| Formula | Space group | System | Functional | Remark | Result | experiment |
|---|---|---|---|---|---|---|
| PtSn4 | Ccce | (001) surface, 6.4 Å film | DFT-r2SCAN | doubtful: it includes the strain energy of another functional's geometry | E_surf 0.65 J m-2 | - |
| KF | Fm-3m | (001) surface, 10.8 Å film | DFT-r2SCAN | - | E_vac − E_CBM 0.40 eV | - |
| SiO₂ | Ima2 | neutral silicon vacancy (V_Si), 48-atom cell, O-rich | DFT-PBEsol | - | energy of formation 7.80 eV | - |
| NiCoSi₄ | R3̄m | neutral silicon antisite on the nickel site (Si_Ni), 24-atom cell, from the pure elements | DFT-PBEsol | - | energy of formation 3.12 eV | - |
| (001) bcc Nb surface | - | 16.5 Å film | optB86b-vdW | - | DOS near EF (about ±0.2 eV) 1.351 states/eV per atom | - |
| CaCN₂ | R3̄m | neutral calcium self-interstitial (Caᵢ), 32-atom cell | DFT-r2SCAN | - | calculated largest gap near EF 1.837 eV; calculated gap between the highest occupied and lowest unoccupied levels 0.928 eV | - |
| ordered Ga₂Se₁.₅S₁.₅ | P1 | - | DFT-PBE | - | cell volume per atom 24.3 Å³ per atom | - |
| Mo₂W₂TaC₅ | P3m1 | - | r2SCAN+SOC | - | E_form -0.23 eV/atom | - |
| (100) Ni₂BaPAs surface | I4mm | 7.9 Å film | DFT-PBEsol | - | E_surf 0.86 J m-2 | - |
| ZnSnSe₂ | R3m | two-dimensional (2D) nanosheet, 2 layers | DFT (LDA) | - | calculated minimum vertical band gap 0.963 eV | - |
| rock-salt InP | - | - | rSCAN | doubtful: it includes the strain energy of another functional's geometry | E_form -0.10 eV/atom | InP (F-43m): formation enthalpy -75 kJ/mol (298 K, thermochemical tables) |
| (112̄0) AlGaPSb surface | P3m1 | 4.1 Å film | CHGNet 0.3.0 (machine-learned potential) | - | E_surf 0.35 J m-2 | - |